Formula; Symmetry; System; Theory; Remark; Result; experiment
CdSc2SiN4; #121; at 10 GPa; r2SCAN; -; "a 4.797 Å; lattice constant c 8.625 Å; D_calc 4.793 g/cc; average distance from each atom to its closest neighbor 1.880 Å; mean distance d_avg of the 4 nearest atoms from the Sc site 2.058 Å"; -
Na2ZnSiS2Se2; #42; +1.2% biaxial strain in the (010) plane; WC; -; atomic volume 24.5 A^3/atom; -
SnSi3; #8; -1.5% biaxial strain in the (001) plane; HSE06; -; theoretical band gap 0.69 eV; -
Al2PAs; P-4m2; -2% biaxial strain in the (110) plane; GFN1-xTB (tight binding); -; "strain energy per atom 5.135 meV per atom; direction-averaged in-plane stress σ_ip (positive for tension) -1.968 GPa"; -
yttrium nitride; #194; -; PBEsol; without LO-TO splitting; top zone-centre optical mode 437 cm⁻¹; -
titanium monosulfide; #187; -; HSE06; -; atomic volume 14.5 A^3/atom; TiS (R-3m): volume = 14.86 Å³/atom (diffraction)
Pb3SnTe4; #12; -; r2SCAN; -; atomic volume 34.2 A^3/atom; -
Al3N2P; P31m; -; vdW-DF3-opt1; -; theoretical direct band gap 1.529 eV; -
TaNbCo2SiGe; #82; -; PET-OMat-S (machine-learned potential); -; K_0 193 GPa; -
YCuAl; #12; -; r2SCAN+rVV10; -; density of states within about 0.2 eV of the Fermi energy 0.573 states/eV per atom; -
SrBaO4; #12; -; PBEsol; -; static k value 15.8; -
InBiTe2; R3m; -; PET-MAD-S 1.6 (machine-learned potential); -; "isotropic shear modulus μ (Hill approximation) 14.60 GPa; aggregate Young's modulus Y (VRH) 37.70 GPa; C11 44.37 GPa; C12 19.88 GPa; C13 21.89 GPa; C33 56.87 GPa"; -